First-principles data

Crystal & Space group & System & Functional & Remark & Result & experiment \\
\hline
Au$_{3}$Cu & No. 221 & As on the Au site, sublattice concentration 1/24 & DFT (r2SCAN) & - & energy of substitution 0.9 eV & - \\
LiZnCl3 & - & neutral Cl vacancy (4-fold site) in a sheet, 40-atom cell, from the pure elements & hybrid DFT (HSE06) & doubtful: it includes the strain energy of another functional's geometry & formation energy 3.9 eV & - \\
Ta2VO6 & P-31m & - & TASK & - & highest spin magnetic moment among all atomic sites 2.698 μ_B & - \\
Hf$_{5}$Zr$_{2}$N$_{2}$ & No. 12 & (010) surface plane, 8.8 Å slab & PET-OMat-S (machine-learned potential) & - & surface energy γ 1.5 J/m² & - \\
Bi$_{5}$SbS$_{3}$Te$_{6}$ & - & two-dimensional (2D) nanosheet & PBEsol+D3(BJ) & doubtful & electron affinity (EA) 4.3 eV & - \\
TaMoN & No. 129 & Mn on the Mo site, sublattice concentration 1/8 & HLE17 & - & density of states within about 0.4 eV of the Fermi energy 0.375 states/eV per atom & - \\
Nb$_{3}$W$_{13}$ & No. 38 & - & MACE-MPA-0 (machine-learned potential) & - & bulk modulus B$_{0}$ 337 GPa & - \\
TiNb$_{2}$Ge$_{2}$ & No. 127 & (100) surface plane, 13.5 Å slab & vdW-DF3-opt2 & - & electron work function 4.3 eV & - \\
Rb$_{2}$NaP & No. 194 & - & DFT (PBEsol) & - & formation energy from the elements -0.2 eV/atom & - \\
ordered GaTe$_{0.25}$Se$_{0.25}$S$_{0.5}$ & - & neutral antisite S on the Se sublattice in a sheet, relative to the pure elements, supercell of 32 atoms & MACE-MPA-0+D3(BJ) (machine-learned potential) & - & formation energy -0.2 eV & - \\
MoCu & No. 123 & (110) surface plane, 3.6 Å slab & hybrid DFT (HSE06) & - & theoretical VBM–CBM gap 0.0 eV & - \\
Ca$_{4}$AuAgN$_{2}$ & No. 6 & neutral vacant Ag site, cell size N$_{atoms}$ = 32 & DFT (r2SCAN) & - & greatest distance moved by any host atom 0.162 angstrom & - \\
La3YSc2O9 & Cm & - & hybrid DFT (HSE06) & - & theoretical width of the largest electronic gap close to E$_{F}$ 5.196 eV; theoretical gap between the highest occupied and lowest unoccupied levels 5.196 eV & - \\
scheelite ScVO$_{4}$ & - & Nb on the vanadium site, sublattice concentration 1/8 & hybrid DFT (HSE06) & - & theoretical width of the largest electronic gap close to E$_{F}$ 4.107 eV; theoretical gap between the highest occupied and lowest unoccupied levels 4.107 eV & undoped ScVO4 (I41/amd): optical gap 3.49 eV (77 K, lowest band of the luminescence excitation spectrum) \\
AlInGa4SeS5 & Cm & - & DFT (LDA) & - & theoretical VBM–CBM gap 1.3 eV & - \\
chalcopyrite MgGeP$_{2}$ & - & As on the Mg site, sublattice concentration 1/8 & DFT (r2SCAN) & - & theoretical gap between the highest occupied and lowest unoccupied levels 0.000 eV & - \\
Zr$_{3}$O & No. 182 & (11-20) surface plane, 8.4 Å slab & DFT (r2SCAN) & - & surface energy γ 2.3 J/m² & - \\
BaCaPt$_{3}$Cu & No. 160 & - & DFT (PBEsol) & - & shear sound speed (polycrystalline) 1.928 km s⁻¹; Θ$_{D}$ (elastic) 241.4 K & - \\
In$_{6}$AsSb$_{5}$ & No. 38 & - & MACE-MPA-0 (machine-learned potential) & doubtful: it relaxed to a cell whose proportions differ from the given one's by over 8% & Voigt–Reuss–Hill shear modulus 14.45 GPa; Hill Young's modulus E$_{H}$ 38.05 GPa; VRH Poisson's ratio 0.317; longitudinal sound speed in the polycrystalline material 2.861 km s⁻¹; shear sound speed (polycrystalline) 1.482 km s⁻¹; Θ$_{D}$ (elastic) 161.0 K & - \\
ordered In$_{1.25}$Ga$_{0.25}$Al$_{0.5}$NP & No. 6 & - & PET-OMAD-S (machine-learned potential) & - & average volume per atom 18 Å3/atom & - \\
Na$_{2}$CrF$_{4}$ & No. 14 & - & DFT (PBEsol) & - & theoretical VBM–CBM gap 1.2 eV & - \\
BSe & No. 42 & two-dimensional (2D) nanosheet, number of layers: 2 & HSE06+D3 & doubtful: the cell may not be fully relaxed & ionisation energy 5.9 eV & - \\
CdS & P42/mnm & (001) surface, 10.4 Å film & DFT (r2SCAN) & - & electron affinity (EA) 4.1 eV & CdS (P63mc): electron affinity 4.5 eV \\
Ti$_{3}$Nb$_{2}$Al$_{2}$ & No. 166 & (10-11) surface plane, 7.6 Å slab & DFT (r2SCAN) & - & average distance from each atom to its closest neighbor 2.668 angstrom; film thickness measured between the outermost atomic centers 6.862 angstrom; shortest nearest-neighbor distance 2.646 angstrom & - \\
Ti$_{4}$TaW$_{13}$ & No. 8 & intermediate pair & hybrid DFT (HSE06) & - & density of states within about 0.4 eV of the Fermi energy 0.626 states/eV per atom & - \\
Sr3Pt4Zn4 & C2/m & In substituting for Zn (4-fold site), 1 in 12 & DFT (r2SCAN) & - & a-axis lattice constant 6.093 angstrom; lattice parameter b 26.19 angstrom; lattice parameter c 4.311 angstrom; average distance from the impurity site to the 4 nearest atoms 2.669 angstrom; change in cell volume per atom 1.200 % & - \\
InAl2BP4 & Amm2 & Ge substituting for B, 1 in 4 & DFT (r2SCAN) & - & a-axis lattice constant 3.862 angstrom; lattice parameter b 7.705 angstrom; lattice parameter c 10.78 angstrom; average distance from the impurity site to the 4 nearest atoms 2.517 angstrom; change in cell volume per atom 3.054 % & - \\
Al2NP & R3m & (11-20) surface, 6.9 Å film & DFT (PBEsol) & - & theoretical smallest direct gap 1.330 eV & - \\
Ni$_{3}$Si & No. 139 & (100) surface plane, 5.2 Å slab & DFT (PBEsol) & - & surface energy γ 2.5 J/m² & - \\
AuSn$_{5}$Sb$_{4}$ & No. 139 & neutral Sn self-interstitial, cell size N$_{atoms}$ = 30 & BEEF-vdW & - & density of states within about 0.4 eV of the Fermi energy 0.489 states/eV per atom & - \\
AuCu$_{2}$ & No. 194 & neutral vacant Cu site (12-fold site), cell size N$_{atoms}$ = 36 & r²SCAN+SOC & - & density of states within about 0.4 eV of the Fermi energy 0.304 states/eV per atom & - \\
Ga7Te10 & R32 & Ag substituting for Te (site 2 of 5), 1 in 20 & DFT (r2SCAN) & doubtful & energy of substitution 1.8 eV & - \\